Q: What does r2SCAN meta-GGA give for intermetallic Fe5Rh4Al [Amm2, No. 38]?
A: The ρ_calc is 9.14 g/cm³, the formation energy ΔEcp relative to the most competing phases is 6 meV/atom, the atomization energy per atom is 5.27 eV atom⁻¹ and the N(EF) is 0.25 per eV per atom.

Task: estimate the r2SCAN meta-GGA result for the (1 1 8) surface plane of Zn4BeS5 (zinc beryllium sulfide) [I-4m2, No. 119].
Answer: surface energy γ 0.70 J m-2

Q: What does r2SCAN meta-GGA give for the (11-20) surface plane of intermetallic Mg2Ni3Pt [P6_3/mmc, No. 194]?
A: The surface energy γ is 1.74 J m-2.

Q: What does r2SCAN meta-GGA give for Ni4In2RhSbO12 [R3, No. 146]?
A: The shear modulus is 72 GPa and the Young's modulus E is 191 GPa.

Q: What does the study of a defect (r²SCAN, against HSE06's band edges, with one trapped carrier's self-interaction removed) give for N on O's site in Cu2ScGaO4 [P2/m]?
A: The ΔHf of the defect at EF = E_VBM + Eg/2 in its most favorable growth limit is 3.07 eV.

Q: What does r2SCAN meta-GGA give for the (1 2 1) surface plane of NdAlO3 (neodymium aluminum oxide) [Imma, No. 74] (remark: 4f levels left out)?
A: The ionization energy is 6.66 eV.

Q: What does r²SCAN+rVV10 give for NaRhSeS [R3m, No. 160]?
A: The cell volume per atom is 18.7 A^3/atom.

Task: estimate the r²SCAN+rVV10, against HSE06's band edges result for the B_C defect in Al2CS [Pna2_1, No. 33].
Answer: donor level below the CBM 2.91 eV, acceptor transition level of the dopant relative to the valence-band maximum 1.65 eV and trap depth of the deepest defect level, relative to the nearest band edge 1.65 eV

Task: estimate the r²SCAN+rVV10 result for the (0001) surface plane of Sn3Ta2NbSe6 (tin tantalum niobium selenide) [P6_3, No. 173].
Answer: surface energy γ 0.40 J m-2

Q: What does r²SCAN+rVV10 give for NaLu2CuSe4 [R3m]?
A: The ΔEf is -1.63 eV atom⁻¹.

Task: estimate the r2SCAN meta-GGA result for NaIrSi2 (sodium iridium silicide) [Cmcm, No. 63].
Answer: ρ_calc 6.33 g/cm³, formation energy ΔEcp relative to the most competing phases 93 meV/atom, atomization energy per atom 4.74 eV atom⁻¹ and N(EF) 0.30 per eV per atom

Q: What does r²SCAN+U give for the V_O× defect in LuBi11W4Te4O42 [P1, No. 1]?
A: The ΔM_tot per vacancy is 0.00 μB.

Q: What does r²SCAN+rVV10 give for the (4 0 -1) surface plane of Bi2Sn4SiO13 [C2/c, No. 15]?
A: The surface energy γ is 1.19 J m-2.

Task: estimate the r²SCAN+rVV10 result for Sr3MgHfN4 (strontium magnesium hafnium nitride) [Pnna, No. 52].
Answer: ΔEf -1.18 eV atom⁻¹

Task: estimate the a learned potential, on a structure that the potential relaxed and DFT didn't result for YWN3 (yttrium tungsten nitride) [Ia-3, No. 206].
Answer: volume after relaxation with a machine-learning interatomic potential instead of DFT 13.18 A^3/atom

Task: estimate the r2SCAN meta-GGA result for La2ScAlO6 (lanthanum scandium aluminum oxide) [P2_1/c, No. 14].
Answer: K0 178 GPa

Task: estimate the r2SCAN meta-GGA result for Zr4Co7Ga [R-3m] (remark: the magnetic order is undecided).
Answer: highest magnetic moment on any atom 1.53 μB, Js 0.00 T, absolute value of the spin polarization at EF 0.00 % and ferromagnetic stabilization energy relative to the lowest competing magnetic order -2 meV per magnetic atom

Q: What does r2SCAN meta-GGA give for the (11-20) surface plane of LuInF6 (lutetium indium fluoride) [R-3, No. 148]?
A: The surface energy γ is 0.86 J m-2.

Task: estimate the r2SCAN meta-GGA result for Ti3Pd5In [P4/mmm].
Answer: cell volume per atom 16.0 A^3/atom

Task: estimate the HSE06 hybrid DFT result for edgarbaileyite (Hg6Si2O7).
Answer: calculated Eg^dir 2.76 eV and calculated electronic band gap Eg with SOC included 2.38 eV

Task: estimate the r²SCAN+rVV10 result for NaPb2BiS4 [P2/m].
Answer: shear modulus 33 GPa and Young's modulus E 83 GPa

Task: estimate the a Pourbaix diagram (r²SCAN, with tabulated energies of ions and oxides) result for Cs16W7O29 (cesium tungsten oxide) [Pm, No. 6] (pH: 7).
Answer: energy above the Pourbaix hull at pH = 7 and E = 1.23 V 0.30 eV atom⁻¹, proportion of atoms other than O and H forming aqueous or gaseous species at 1.23 V and pH 7 100 % and V(O-containing solid products)/V(parent) at pH 7, E = 1.23 V 0.0

Task: estimate the r2SCAN meta-GGA result for LaTc4Ge2 (lanthanum technetium germanide) [Cmmm, No. 65].
Answer: ρ_calc 8.96 g/cm³, formation energy ΔEcp relative to the most competing phases -59 meV/atom, atomization energy per atom 5.71 eV atom⁻¹ and N(EF) 0.52 per eV per atom

Task: estimate the r²SCAN+D4 result for CrTe3 (chromium telluride) [P-1, No. 2].
Answer: shear modulus 16 GPa and Young's modulus E 40 GPa

Q: What does DFT (PBEsol) give for ZnAl31As31Po [R3m, No. 160]?
A: The K0 is 71 GPa.

Task: estimate the r2SCAN meta-GGA result for FeCr2O4 (iron chromium oxide) [I4_1/amd, No. 141] (remark: the magnetic order is undecided).
Answer: total magnetic moment per atom 0.14 Bohr magnetons per atom
Experiment gives FeCr2O4 (spinel, Fd-3m) a saturation moment per atom of 0.11 μB.

Q: What does r2SCAN meta-GGA give for the (103) surface of Pt4CuBe2 [I4/mmm]?
A: The surface energy γ is 1.98 J m-2.

Task: estimate the HSE06 hybrid DFT result for Y3Cu3P4 (yttrium copper phosphide) [R-3m, No. 166].
Answer: calculated bandgap 0.00 eV

Q: What does HSE06 hybrid DFT give for Li2CuP [P63/mmc]?
A: The total magnetic moment per atom is 0.00 Bohr magnetons per atom.

Q: What does r2SCAN meta-GGA give for the (0 0 1) surface plane of body-centered tetragonal In?
A: The electron work function is 3.96 eV.
In experiments on In (tetragonal, I4/mmm), the work function is 4.12 eV.

Q: What does r²SCAN+U give for olivine MgNiSiO4?
A: The ΔEf is -2.62 eV atom⁻¹.

Task: estimate the r2SCAN meta-GGA result for Zr36Cd18N19 (zirconium cadmium nitride) [Amm2, No. 38].
Answer: cell volume per atom 16.8 A^3/atom